AlInN4Sc2 (P3m1); PET-OMAD-S (machine-learned potential); elastic constant C44 53.78 GPa
Br12PtRb4Sn (P-3m1); SevenNet-0 (machine-learned potential); elastic constant C44 1.10 GPa; polycrystalline Poisson's ratio ν (Hill average) 0.367
rock-salt silver(I) bromide; r2SCAN; elastic constant C44 7.33 GPa; polycrystalline Poisson's ratio ν (Hill average) 0.397; longitudinal acoustic velocity (polycrystalline average) 3.040 km s⁻¹; transverse acoustic velocity vT in polycrystalline form 1.256 km s⁻¹; Debye temperature from elastic constants 146.1 K [expt.: C44 = 7.2 GPa (300 K), Poisson's ratio = 0.401 (isotropic-solid value), longitudinal speed of sound = 3.06 km/s (low temperature, LA phonon velocity near zone centre), Debye temperature = 144 K (298 K, calorimetric, room temperature fit)]
ordered Ba0.5Ca0.5O (P-6m2); MACE-MPA-0 (machine-learned potential); elastic constant C44 2.47 GPa
ordered Si0.5Sn0.5 (P-6m2); MACE-MPA-0 (machine-learned potential); elastic constant C44 18.63 GPa
NbS4Sc (I-4); MACE-MPA-0 (machine-learned potential); elastic constant C44 10.71 GPa; polycrystalline Poisson's ratio ν (Hill average) 0.219; longitudinal acoustic velocity (polycrystalline average) 3.164 km s⁻¹; transverse acoustic velocity vT in polycrystalline form 1.898 km s⁻¹; Debye temperature from elastic constants 202.3 K
CuIr (P-6m2); SevenNet-0 (machine-learned potential); elastic constant C44 56.27 GPa; polycrystalline Poisson's ratio ν (Hill average) 0.380; longitudinal acoustic velocity (polycrystalline average) 4.752 km s⁻¹; transverse acoustic velocity vT in polycrystalline form 2.090 km s⁻¹; Debye temperature from elastic constants 294.5 K
ordered Mg0.5Zn0.5Se (R-3m); PET-MAD-S 1.6 (machine-learned potential); elastic constant C44 29.59 GPa